Computed values

monoclinic Sr2FeTaO6 in P2_1/c
functional: hybrid DFT (HSE06)
calculated lowest direct bandgap: 3.68 eV
measured: Sr2FeTaO6 (alloy, Pnma): band gap 2.08 eV (nanostructure, diffuse reflectance)

tetragonal Mg2SeS in I-42d
functional: hybrid DFT (HSE06)
calculated lowest direct bandgap: 3.96 eV
calculated SOC-corrected band gap: 3.88 eV

orthorhombic Sr2HfS4 in Pbam
functional: r²SCANh
calculated lowest direct bandgap: 2.46 eV
calculated SOC-corrected band gap: 2.45 eV
calculated density: 4.58 g cm⁻³
energy relative to competing phases: 21 meV/atom

Ba2Cu2HfSe5 in C2/m
functional: hybrid DFT (HSE06)
calculated lowest direct bandgap: 1.01 eV
calculated SOC-corrected band gap: 0.68 eV